| Crystal | Space group | Case | experiment | Method | Remark | Result |
|---|---|---|---|---|---|---|
| CdMgS₃Sn | #156 | - | - | r²SCAN+D3(BJ) | - | energy of formation -0.98 eV per atom |
| CaNiC2 | Amm2 | - | - | LDA | - | transverse speed of sound in a polycrystal 4.448 km/s; elastic Debye temperature 644.5 K |
| F₆Li₂Pb | #162 | - | - | HSE06 | doubtful: it includes the strain energy of another functional's geometry | energy of formation -2.50 eV per atom |
| HfV3N4 | I4/mmm | - | - | MACE-MPA-0 (machine-learned potential) | - | volume 9.5 Å³ per atom |
| Al₂NiY | #63 | - | - | r²SCAN | - | volume 17.7 Å³ per atom |
| Ga₄NP₃ | #156 | - | - | PBEsol | - | energy of formation -0.27 eV per atom |
| TeZn | #216 | shear strain of +4.5% between the [001] and [110] directions | unstrained TeZn (zinc blende, F-43m): highest zone-centre phonon 177 cm⁻¹ (single crystal, 300 K, off-resonance Raman) | PBEsol+U | without LO-TO splitting | top optical phonon 185 cm⁻¹ |
| LN-type O₃SnZn | - | +2.25% [0001] uniaxial strain | unstrained O3SnZn (R3c): band gap 3.4 eV | DD-r²SCANH | - | calculated smallest direct gap 3.992 eV |
| HfTi2NbN4 | P3m1 | - | - | MACE-MPA-0 (machine-learned potential) | without LO-TO splitting | top optical phonon 636 cm⁻¹ |
| In4PAsSb2 | Pmm2 | +0.5% biaxial strain in the (001) plane | - | optPBE-vdW | - | volume 32.7 Å³ per atom |
| EuPtSn2Si | I4mm | - | - | PBEsol | - | energy of formation -0.68 eV per atom |
| LaNi | #63 | - | a = 3.907, b = 10.81, c = 4.396 Å (on the paper's own axes) | r²SCAN | - | lattice constant a 3.818 Å; lattice constant b 11.02 Å; lattice constant c 4.323 Å; density 7.218 g/cm³; mean distance to the nearest neighbour 2.827 Å |
| Ag₂PbSe₂ | #139 | - | - | HSE06 | - | calculated smallest direct gap 0.769 eV; median energy of the optical transitions 3.387 eV |
| AlAu₃Ga₂O₆ | #12 | - | - | HISS | - | mean electron mass 0.53 electron masses |
| AlGaNP | #119 | - | - | optB88-vdW | - | energy of formation -0.02 eV per atom |
| AgPtSc₂ | #123 | - | - | MS2 | - | mean Fermi velocity 5.721 10⁵ m/s |
| CdMg₄SSe₄ | #44 | - | - | HSE06 | - | calculated band gap 3.28 eV |
| AgCu₃In | #8 | under 5 GPa pressure | - | HSE06 | doubtful: it relaxed to a cell whose proportions differ from the given one's by over 8% | density of states within about 0.2 eV of the Fermi level 0.236 states/eV per atom |
| CdGa₂Se₃Te | #1 | - | - | r²SCAN | - | static permittivity 10.3 |
| Br₃CsPd | #12 | - | - | HSE06 | - | calculated band gap 2.59 eV |
| Al7P4Sb3 | R3m | - | - | PBEsol+D3 | doubtful: it includes the strain energy of another functional's geometry | energy of formation -0.29 eV per atom |
| La₂RuSe | #123 | - | - | MACE-MPA-0 (machine-learned potential) | - | bulk modulus 66 GPa |
| FeGeRuTi | #216 | +1.5% [001] uniaxial strain | - | HSE06 | - | calculated smallest direct gap 1.411 eV; energy relative to the unstrained cell 3.081 meV/atom; uniaxial stress, positive in tension 5.096 GPa |
| Ga₂GeN₄Zn | #121 | - | Ga2GeN4Zn (alloy, P63mc): band gap 3.02 eV | evGW0@PBEsol | - | calculated band gap 3.13 eV |
| L12 Tl₃Y | - | - | - | r²SCAN | - | elastic constant C44 21.53 GPa; Poisson's ratio (Hill average) 0.349; longitudinal speed of sound in a polycrystal 2.678 km/s; transverse speed of sound in a polycrystal 1.290 km/s; elastic Debye temperature 144.9 K |
| FeIn₂RuSc₂ | #38 | +2.4% [100] uniaxial strain | - | SOGGA | - | volume 17.3 Å³ per atom |
| CuAu-type CuInS₂ | - | - | CuInS2 (I-42d): formation enthalpy -222 kJ/mol (give or take 0.034, from 902 to 1,110 K, by Knudsen-cell mass spectrometry) | RPA@r²SCAN | - | energy of formation -0.71 eV per atom |
| CdPbSn₂Te₄ | #10 | - | - | LDA | - | energy of formation -0.29 eV per atom |
| LuO₄Ta | #63 | - | - | r²SCAN+D3(BJ)-ATM | without LO-TO splitting | top optical phonon 917 cm⁻¹ |
| TiP4 | C2/m | - | - | PBEsol | - | lowest optical phonon at the zone centre (negative if imaginary) 130.0 cm⁻¹; electron-phonon coupling constant λ 0.331; electrons' mean free path at 300 K 8.714 nm |
| NPtTi₂ | #166 | same cell size and shape as Ti₂RhN | - | r²SCAN | - | resistivity times mean free path, ρλ (along c) 48.98 10⁻¹⁶ Ω m² |
| NbRb₃SeTe₃ | #160 | (0001) plane strained biaxially by -2.4% | - | evGW0@r²SCAN | - | calculated band gap 2.83 eV |